DFT results

| Formula | Space group | System | experiment | Functional | Remark | Result |
|---|---|---|---|---|---|---|
| Mg2GeSiO6 | Cc, #9 | (010)-plane biaxial strain: +2.4% | - | HSE06@PBE | - | calculated minimum direct band gap 5.314 eV |
| HfSi5C4Ge2 | Pmm2, #25 | - | - | PBE | - | formation enthalpy 0.16 eV per atom |
| NbCu | R-3m | - | - | PBEsol | - | volume 14.8 Å^3/atom |
| NaLiS2 | P63/mmc, #194 | [1-100] axis strained uniaxially by -1.6% | - | PBE | - | CBM effective mass 0.38 mₑ |
| NbTa2CN2 | P-6m2, #187 | - | - | PET-OMAD-S (machine-learned potential) | - | elastic stiffness coefficient c44 163.2 GPa; Poisson's ratio from the Hill-averaged bulk and shear moduli 0.253; speed of sound (longitudinal, polycrystalline) 6.464 km s⁻¹; aggregate shear-wave velocity VS 3.716 km s⁻¹; θD from the mean sound velocity 554.9 K |
| kalsilite (KAlSiO4) | P63, #173 | - | volume = 14.35 Å³/atom (diffraction) | r2SCAN | - | volume 14.4 Å^3/atom |
| rubidium germanium iodide (RbGeI3) | P21/m, #11 | - | - | SCAN | doubtful: it includes the strain energy of another functional's geometry | formation enthalpy -1.00 eV per atom |
| tungsten ditelluride (WTe2) | Pmn21, #31 | under uniaxial strain of +2% in the [010] direction, other dimensions fixed | - | PBE+D3(BJ) | - | DOS within ~0.4 eV of EF 0.315 states/eV per atom; E_strain 5.142 meV/atom; stress along the uniaxial loading direction (positive for tension) 3.260 GPa |